First-principles data

Within GGA-PBEsol, Al_Pb in rock-salt lead sulfide (1 out of 16) is found to have a unit-cell parameter a of 5.889 Å, a ⟨dNN⟩ (dopant site, 6-fold coordination) of 2.737 Å and a volumetric strain based on volume per atom of -0.674 %.
Experiment gives RuSb2 (Pnnm) a volume of 21.05 Å³/atom (diffraction). marcasite-type RuSb2 (Pnnm) was studied in PET-OMat-S (machine-learned potential), where its V/N equals 21.8 Å3/atom.
As measured, MgZn2O3 (alloy, P63mc) has a band gap of 3.99 eV (film, optical transmission). MgZn2O3 (P-3m1) (under +3% of biaxial strain in the (0001) plane ({111} on the underlying cubic axes)) was studied in GGA-PBEsol, where its computed largest energy gap near the Fermi level equals 1.715 eV and its computed gap between the highest occupied and lowest unoccupied levels equals 1.715 eV.
Within GGA-PBEsol, the (10-10) surface of RhPt (R-3m) (4.7 Å film) is found to have an average nearest-neighbour interatomic distance of 2.565 Å, a z_max − z_min of the slab's atomic positions of 4.171 Å and a separation of the closest pair of atoms of 2.528 Å.
The (010) surface of marcasite-type OsP2 (Pnnm) (17.7 Å film) was studied in r2SCAN meta-GGA, where its average nearest-neighbour interatomic distance equals 2.259 Å, its z_max − z_min of the slab's atomic positions equals 16.35 Å and its separation of the closest pair of atoms equals 2.211 Å.
Cu_Zn in HgZnSeTe (R3m) (1 out of 7) was studied in HSE06 hybrid DFT (remark: doubtful), where its total magnetic moment per cell equals 2.999 μ_B.
Experiment gives GeCrTe3 (R-3) an ordered moment of 3 μB (layered van der Waals crystal, ferromagnetic, single crystal, for Cr, 10 K, magnetization). GeCrTe₃ (R3̄) was studied in rev-vdW-DF2, where its maximum local spin moment equals 3.008 μ_B.
Within r2SCAN meta-GGA, intermetallic Be₂Ir₄GaAl (R3̄m) is found to have a unit-cell parameter a of 4.118 Å and a c of 20.19 Å.
the aluminum gallium nitride AlGaN₂ (P3m1) was studied in PBE0@PBE, where its computed direct gap Eg,dir equals 4.772 eV.
Experimentally, GeSe (Pnma) has a band gap of 1.26 eV (nanostructure, 4 layers, diffuse reflectance). A nanosheet of alpha-germanium selenide (4L) was studied in DFT-LDA, where its computed VBM–CBM gap equals 0.85 eV.
Neutral V_Al (site 3 of 6) in gallium aluminum arsenide GaAl₃As₄ (Pm) (32-atom supercell, referenced to the pure elements) was studied in r2SCAN meta-GGA (remark: doubtful: it includes the strain energy of another functional's geometry), where its E_f equals 4.36 eV.
Al4As2PSb (Cm) was studied in LAK (remark: doubtful: it includes the strain energy of another functional's geometry), where its E_f equals -0.49 eV atom⁻¹.
Within DFT-LDA, a nanosheet of Sn₂S₃Se (Cm) (layer number N = 1) (remark: doubtful) is found to have an electron affinity of 5.64 eV.
A sheet of BiSbS3 (R3m) (2 layers) was studied in DFT-LDA (remark: doubtful), where its electron affinity equals 5.55 eV.
Within GGA-PBE, a neutral Li interstitial in YLuTa2O8 (P2) (24-atom cell, from the pure elements) is found to have an E_f of 0.82 eV.
Zr₄CN₃(010) (C2/m) (d_slab = 4.9 Å) was studied in SevenNet-0 (machine-learned potential), where its γ_surf equals 2.53 J m⁻².
Within WC, the (100) surface of NaYBi (I4/mmm) (6.7 Å film) is found to have a WF of 2.74 eV.
Mg₂GeSnN₄ (Pc) was studied in GGA-PBE, where its V/N equals 13.2 Å3/atom.
Within MACE-MPA-0 (machine-learned potential), Sb3Ga3P2As4 (Cm) is found to have a V/N of 24.8 Å3/atom.
C_N (next to 1 Nb and 1 Ta) in Ta₃NbN₄O₄ (Cm) (dopant: C, 12.5%) was studied in r2SCAN meta-GGA, where its computed largest energy gap near the Fermi level equals 1.209 eV and its computed gap between the highest occupied and lowest unoccupied levels equals 0.439 eV.
Within DFT-LDA, CSi₇ (R3m) (remark: doubtful: it includes the strain energy of another functional's geometry) is found to have an E_f of 0.24 eV atom⁻¹.
Within rSCAN, a nanosheet of HfZrSe₂Te₂ is found to have a WF of 4.94 eV.
Within mBJ, InAl₂P₂As (P3m1) is found to have a computed largest energy gap near the Fermi level of 2.120 eV and a computed gap between the highest occupied and lowest unoccupied levels of 2.120 eV.
intermetallic W₆RhPt (P4/mmm) was studied in GGA-PBEsol, where its DOS within ~0.4 eV of EF equals 0.847 states/eV per atom.